As₂Se₃ (space group R3̄m, No. 166) by HSE => theoretical minimum direct band gap 1.02 eV [expt.: As2Se3 (phase not stated): smallest direct gap 2.2 eV (single crystal, optical absorption and photoconduction)]
PtGeS₃ (space group Pmma, No. 51) by HSE06+D3 => theoretical minimum direct band gap 1.96 eV, density ρ 5.94 g/cm³
Li₂PbS₂ (space group P3̄m1, No. 164) by HSE => theoretical minimum direct band gap 2.58 eV
CuI-V by HSE => theoretical minimum direct band gap 2.85 eV [expt.: CuI (F-43m): band gap 3.0 eV (approximate)]
TiGeO₄ (space group P2₁2₁2, No. 18) by GGA-PBEsol => theoretical minimum direct band gap 2.26 eV
BaAl2TiSe6 (space group P1) by GGA-PBE => theoretical minimum direct band gap 1.72 eV
KSeO₂F (space group P2₁/m, No. 11) by HSE => theoretical minimum direct band gap 5.22 eV, density ρ 2.89 g/cm³, E_hull (compound itself excluded from the hull) -42 meV atom⁻¹
Hg₂GeSe₂S₂ (space group C2, No. 5) by HSE => theoretical minimum direct band gap 1.44 eV
PbO (space group Pbcm, No. 57) by HSE => theoretical minimum direct band gap 3.62 eV, theoretical electronic band gap Eg with SOC included 3.09 eV, density ρ 8.52 g/cm³, E_hull (compound itself excluded from the hull) 19 meV atom⁻¹ [expt.: band gap 2.8 eV (massicot), density 9.64 g/cm³ (yellow, orthorhombic (massicot), 303 K, X-ray); PbO (P4/nmm): smallest direct gap 2.84 eV (300 K, optical absorption)]
RbF·H2O (space group Pnma) by HSE => theoretical minimum direct band gap 7.50 eV
KInO₂ (space group I4̄2d, No. 122) by r²SCAN => theoretical minimum direct band gap 2.19 eV
YAcO₂Te (space group Cmcm, No. 63) by HSE => theoretical minimum direct band gap 2.85 eV, density ρ 7.18 g/cm³
TlBiO₂ (space group Pm, No. 6) by HSE => theoretical minimum direct band gap 2.96 eV, density ρ 8.33 g/cm³, E_hull (compound itself excluded from the hull) 34 meV atom⁻¹
CaMgTi2O6 (space group R3) by PBE0 => theoretical minimum direct band gap 5.83 eV, density ρ 3.92 g/cm³
paraelectric SbSI by HSE => theoretical minimum direct band gap 2.39 eV [expt.: smallest direct gap 1.88 eV (paraelectric, along c, 298 K, E parallel to c, absorption edge)]
Cd₂SnSe₄ (space group I4̄, No. 82) by HSE => theoretical minimum direct band gap 1.66 eV